Simulation summary

## HfZr2TiO8 (space group I-42m), neutral Zr vacancy, 24-atom cell
r2SCAN results
net spin moment of the cell: 3.999 μB
largest spin moment on one atom: 0.652 μB

## trigonal MgCdZnO3 (space group P-3m1), substitutional Ga on the Cd site, 12.5% Ga
PBE results
lattice constant a: 3.138 Å
lattice constant c: 15.57 Å
mean distance from the doped site to its 6 nearest neighbours: 2.099 Å
change in volume per atom: -0.494 %

## HfZrH4 (space group C2/m), neutral Hf-on-Zr antisite, 24-atom cell, from the pure elements
PBE results
defect formation energy: 0.27 eV

## rhombohedral SnBiSbS4 (space group R3m), freestanding sheet, 1 layer
r2SCAN+rVV10 results
remark: doubtful
ionization potential: 6.07 eV

## cubic lithium oxide (space group Fm-3m)
rigid-ion Morse (force field) results
volume: 8.2 Å³ per atom
experiment: volume = 8.22 Å³/atom (diffraction)

## cubic perovskite CsCdF3 (space group Pm-3m), In substituting for Cd, 1 in 7
PBE+D3(BJ) results
remark: doubtful: it includes the strain energy of another functional's geometry
substitution energy: 0.29 eV

## ZrSiC2 (space group Pmc21)
PBE results
remark: doubtful: the cell and its end members may not have kept one structure
energy of mixing from SiC and ZrC in the P63mc structure: 325.6 meV/atom

## rhombohedral PbCdTe2 (space group R3m), freestanding sheet, 1 layer
HSE06@PBE results
remark: doubtful: the k-mesh, or the interpolation on it, may be too coarse
theoretical smallest direct gap: 1.643 eV

## monoclinic GeHf5N8 (space group Pm), neutral N vacancy (site 4 of 8), 28-atom cell
PBEsol results
remark: doubtful
net spin moment of the cell: 0.332 μB
largest spin moment on one atom: 0.045 μB

## hexagonal tantalum diboride, neutral H at an interstitial site, under +0.75% of biaxial strain in the (0001) plane, 24-atom cell
PBE results
largest shift of a host atom: 0.069 Å

## arsenic telluride, substitutional Se on the As site (6-fold site) in a sheet, 1 in 12
PET-OMat-S+D3(BJ) (machine-learned potential) results
substitution energy: 0.71 eV

## trigonal ordered Si0.5Ge0.25Sn0.25 (space group P3m1), neutral Si vacancy (next to 1 Ge and 3 Sn), 36-atom cell
HSE06 results
remark: doubtful
net spin moment of the cell: 0.000 μB